First-principles data

With r²SCAN+U, we obtain for FeRuB2O6 [R-3] a max. atomic moment of 4.03 Bohr magnetons, a magnetization of 0.51 T and a FM stabilisation energy against the most favourable competing order of 3.4 meV per magnetic atom.
With r2SCAN meta-GGA, we obtain for Mn2Ni3Ga [P63/mmc] a max. atomic moment of 3.99 Bohr magnetons, a magnetization of 0.00 T, an absolute value of the spin polarization at E_F of 0.00 % and a FM stabilisation energy against the most favourable competing order of -7 meV per magnetic atom.
With DFT (PBEsol), we obtain for Pd6Ni2B [Pmmm] (remark: the magnetic order is undecided) a max. atomic moment of 0.78 Bohr magnetons, a magnetization of 0.22 T, an absolute value of the spin polarization at E_F of 65 % and a FM stabilisation energy against the most favourable competing order of 4 meV per magnetic atom.
With r2SCAN meta-GGA, we obtain for NbTiLaCaO6 [Cc] a max. atomic moment of 0.45 Bohr magnetons, a magnetization of 0.00 T, an absolute value of the spin polarization at E_F of 0.00 % and a FM stabilisation energy against the most favourable competing order of -6 meV per magnetic atom.
With r²SCAN+rVV10, we obtain for HgMn2Te2 [I4/mmm] a max. atomic moment of 4.18 Bohr magnetons, a magnetization of 0.00 T and a FM stabilisation energy against the most favourable competing order of -338 meV per magnetic atom.
Calculations on copper oxysulfate (Cu2O(SO4)) [P43212] with r²SCAN+U yield a max. atomic moment of 0.70 Bohr magnetons, a magnetization of 0.00 T and a FM stabilisation energy against the most favourable competing order of -11 meV per magnetic atom. As measured, Cu2O(SO4) (monoclinic dolerophanite, C2/m) has an ordered moment of 0.86 μB (for Cu, 1.5 K, neutron powder diffraction). As measured, CuS0.5O2.5 (alloy, C2/m) has a saturation moment per atom of 0.0575 μB (along b, 1.5 K, neutron diffraction).
Calculations on CrAuAl2 [Pmmn] with r2SCAN meta-GGA (remark: the magnetic order is undecided) yield a max. atomic moment of 2.98 Bohr magnetons, a magnetization of 0.06 T and an absolute value of the spin polarization at E_F of 13 %.
With r²SCAN+rVV10, we obtain for BiGeRuO7 [P1] a max. atomic moment of 1.34 Bohr magnetons, a magnetization of 0.00 T and a FM stabilisation energy against the most favourable competing order of -185 meV per magnetic atom.
With r2SCAN meta-GGA, we obtain for HfY2Si [P4/nmm] (remark: the magnetic order is undecided) a max. atomic moment of 0.16 Bohr magnetons, a magnetization of 0.00 T, an absolute value of the spin polarization at E_F of 0.00 % and a FM stabilisation energy against the most favourable competing order of -2 meV per magnetic atom.
Calculations on RuCsClO6 [P-1] with r2SCAN meta-GGA (remark: the magnetic order is undecided) yield a max. atomic moment of 0.20 Bohr magnetons, a magnetization of 0.02 T, an absolute value of the spin polarization at E_F of 91 % and a FM stabilisation energy against the most favourable competing order of 0.0 meV per magnetic atom.
Calculations on Sc2FeCuO5 [Pna21] with r²SCAN+U (remark: the magnetic order is undecided) yield a max. atomic moment of 3.41 Bohr magnetons, a magnetization of 0.00 T and a FM stabilisation energy against the most favourable competing order of 0.0 meV per magnetic atom.
With r2SCAN meta-GGA, we obtain for FeSrAsO [I-4m2] a max. atomic moment of 3.50 Bohr magnetons, a magnetization of 0.00 T, an absolute value of the spin polarization at E_F of 0.00 % and a FM stabilisation energy against the most favourable competing order of -254 meV per magnetic atom.